Calculated properties

crystal  symmetry  system  method  result  measured
lithium niobite (LiNbO₂)  -  -  DFT (PBEsol)  softest optical mode frequency at q = 0 (negative if unstable) 69.87 cm⁻¹; direction-averaged optical dielectric constant 8.546; long-wavelength refractive index n∞ averaged over polarisation directions 2.923  -
Au₅Ag  P6̄2m, no. 189  +2.25% [0001]/[112̄0] shear strain  EAM (force field)  softest optical mode frequency at q = 0 (negative if unstable) 50.47 cm⁻¹  -
aluminium nitride (AlN)  R3m, no. 160  uniaxially strained by -1.6% along [0001]  r2SCAN meta-GGA  softest optical mode frequency at q = 0 (negative if unstable) 147.1 cm⁻¹; Tr(κL)/3 at 300 K 234.5 W m⁻¹ K⁻¹; basal-plane (⊥ c) lattice thermal conductivity at T = 300 K 258.4 W m⁻¹ K⁻¹; κl,avg (300 K, no isotope scattering) 234.8 W m⁻¹ K⁻¹  unstrained AlN (P63mc): thermal conductivity = 170 W/(m K) (packaging ceramic), thermal conductivity = 285 W/(m K) (295 K)
Al₅NP₄  R3m, no. 160  -  PET-OMAD-S+D3(BJ) (machine-learned potential)  softest optical mode frequency at q = 0 (negative if unstable) 66.93 cm⁻¹  -
KScS2  R-3m  -  r²SCAN+D3(BJ)-ATM  softest optical mode frequency at q = 0 (negative if unstable) 122.9 cm⁻¹; direction-averaged optical dielectric constant 5.149; long-wavelength refractive index n∞ averaged over polarisation directions 2.269; birefringence (ne − no) -0.367  -
Sr₄Mg₂BiAsSb₂  Pm, no. 6  at the lattice parameters of Ba₄Mg₂BiAsSb₂  HSE06 hybrid DFT  softest optical mode frequency at q = 0 (negative if unstable) 30.92 cm⁻¹  -
wurtzite cadmium(II) telluride  P6₃mc, no. 186  uniaxially strained by -0.5% along [0001]  bond-order (force field)  softest optical mode frequency at q = 0 (negative if unstable) 46.53 cm⁻¹  -
In₃Ga₂As₂P₃  R3m, no. 160  -  DFT (PBEsol)  softest optical mode frequency at q = 0 (negative if unstable) 34.86 cm⁻¹; Tr(κL)/3 at 300 K 15.46 W m⁻¹ K⁻¹; basal-plane (⊥ c) lattice thermal conductivity at T = 300 K 17.49 W m⁻¹ K⁻¹; κl,avg (300 K, no isotope scattering) 15.58 W m⁻¹ K⁻¹  -
InZnAsO  R3̄m, no. 166  -  SevenNet-0 (machine-learned potential)  softest optical mode frequency at q = 0 (negative if unstable) 31.42 cm⁻¹  -
Ba₂Tl₂O₅  Ima2, no. 46  (001) biaxial strain, ε = +2.4%  r2SCAN meta-GGA  softest optical mode frequency at q = 0 (negative if unstable) -347.8 cm⁻¹  -
CaLiBi  I4/mmm, no. 139  at the lattice parameters of CaMgBi  HSE06 hybrid DFT  softest optical mode frequency at q = 0 (negative if unstable) 48.95 cm⁻¹  -
LaIrSb₂  P4/nmm, no. 129  -  HSE06 hybrid DFT  softest optical mode frequency at q = 0 (negative if unstable) 59.66 cm⁻¹  -
molybdenum (Mo)  P6/mmm, no. 191  -  DFT (PBEsol)  softest optical mode frequency at q = 0 (negative if unstable) -205.3 cm⁻¹  -
α-cristobalite-like carbon dioxide  P4₁2₁2, no. 92  -  r2SCAN meta-GGA  softest optical mode frequency at q = 0 (negative if unstable) 164.9 cm⁻¹; Tr(κL)/3 at 300 K 50.06 W m⁻¹ K⁻¹; basal-plane (⊥ c) lattice thermal conductivity at T = 300 K 49.22 W m⁻¹ K⁻¹; lattice thermal conductivity κL along c at 300 K 51.74 W m⁻¹ K⁻¹; κl,avg (300 K, no isotope scattering) 50.18 W m⁻¹ K⁻¹  -
In2Al5Sb7  I-4m2  -  r2SCAN meta-GGA  softest optical mode frequency at q = 0 (negative if unstable) 35.11 cm⁻¹; Tr(κL)/3 at 300 K 16.33 W m⁻¹ K⁻¹; basal-plane (⊥ c) lattice thermal conductivity at T = 300 K 19.97 W m⁻¹ K⁻¹; κl,avg (300 K, no isotope scattering) 16.55 W m⁻¹ K⁻¹  -
ThSi2-type yttrium disilicide  I4₁/amd, no. 141  uniaxially strained by -1.5% along [100]  r2SCAN meta-GGA  softest optical mode frequency at q = 0 (negative if unstable) 103.2 cm⁻¹  -
HfTi5C3  P31m  -  HSE06 hybrid DFT  softest optical mode frequency at q = 0 (negative if unstable) 171.1 cm⁻¹  -
SrCa₂Sb₂  P3̄m1, no. 164  -  DFT (PBEsol)  softest optical mode frequency at q = 0 (negative if unstable) 74.45 cm⁻¹; direction-averaged optical dielectric constant 8.293; Tr(κL)/3 at 300 K 2.502 W m⁻¹ K⁻¹; basal-plane (⊥ c) lattice thermal conductivity at T = 300 K 2.344 W m⁻¹ K⁻¹; lattice thermal conductivity κL along c at 300 K 2.818 W m⁻¹ K⁻¹; κl,avg (300 K, no isotope scattering) 2.514 W m⁻¹ K⁻¹  -
ThOsH₆  R3̄m, no. 166  (101̄0) biaxial strain, ε = +3%  DFT (PBEsol)  softest optical mode frequency at q = 0 (negative if unstable) 58.03 cm⁻¹; direction-averaged optical dielectric constant 9.539; long-wavelength refractive index n∞ averaged over polarisation directions 3.088  -
Sc₂NS  R3̄m, no. 166  -  DFT (PBEsol)  softest optical mode frequency at q = 0 (negative if unstable) 223.7 cm⁻¹; ab-plane electron-phonon resistivity at 300 K 16.83 uOhm cm; e-ph resistivity at 300 K (I ∥ c) 33.39 uOhm cm; dimensionless electron–phonon coupling λel-ph 0.361; electron mean free path λ (300 K) 7.332 nm  -
A15 Ta₃Pt  -  -  DFT (PBEsol)  softest optical mode frequency at q = 0 (negative if unstable) 65.39 cm⁻¹  -
Cd4SnTe5  R-3m  on the lattice of Pb4SnTe5  DFT (PBEsol)  softest optical mode frequency at q = 0 (negative if unstable) -47.41 cm⁻¹  -
Ga₃BP₃Sb  Amm2, no. 38  -  PET-MAD-S 1.6 (machine-learned potential)  softest optical mode frequency at q = 0 (negative if unstable) 80.46 cm⁻¹; Tr(κL)/3 at 300 K 42.86 W m⁻¹ K⁻¹; κl,avg (300 K, no isotope scattering) 44.80 W m⁻¹ K⁻¹  -
In4AlP5  R3m  -  DFT (PBEsol)  softest optical mode frequency at q = 0 (negative if unstable) 39.46 cm⁻¹  -
Cs₂PdS₂  Immm, no. 71  -  PET-OMAD-S (machine-learned potential)  softest optical mode frequency at q = 0 (negative if unstable) 52.58 cm⁻¹; Tr(κL)/3 at 300 K 2.443 W m⁻¹ K⁻¹; κl,avg (300 K, no isotope scattering) 2.474 W m⁻¹ K⁻¹  -
Ca₂Mn₃As₂O₂  I4̄m2, no. 119  -  r2SCAN meta-GGA  softest optical mode frequency at q = 0 (negative if unstable) 90.96 cm⁻¹  -
strontium indium oxide (SrIn₂O₄)  C2, no. 5  -  DFT (PBEsol)  softest optical mode frequency at q = 0 (negative if unstable) 86.88 cm⁻¹; direction-averaged optical dielectric constant 4.566; long-wavelength refractive index n∞ averaged over polarisation directions 2.137  -
Zn₄S₂SeTe  P4̄m2, no. 115  -  r2SCAN meta-GGA  softest optical mode frequency at q = 0 (negative if unstable) 54.89 cm⁻¹; Tr(κL)/3 at 300 K 12.36 W m⁻¹ K⁻¹; basal-plane (⊥ c) lattice thermal conductivity at T = 300 K 13.69 W m⁻¹ K⁻¹; lattice thermal conductivity κL along c at 300 K 9.716 W m⁻¹ K⁻¹; κl,avg (300 K, no isotope scattering) 12.90 W m⁻¹ K⁻¹  -
Mo₃S₃Se₂Te  P3m1, no. 156  -  r²SCAN+rVV10  softest optical mode frequency at q = 0 (negative if unstable) 16.40 cm⁻¹  -
platinous sulfide (PtS)  P4₂/mmc, no. 131  -  DFT (PBEsol)  softest optical mode frequency at q = 0 (negative if unstable) 107.6 cm⁻¹  -
LiCd₂GaTe₄  I4̄2m, no. 121  -  SevenNet-0 (machine-learned potential)  softest optical mode frequency at q = 0 (negative if unstable) 37.44 cm⁻¹  -
CaAuLi  Imm2, no. 44  at the lattice parameters of CaAuAg  DFT (PBEsol)  softest optical mode frequency at q = 0 (negative if unstable) 47.62 cm⁻¹  -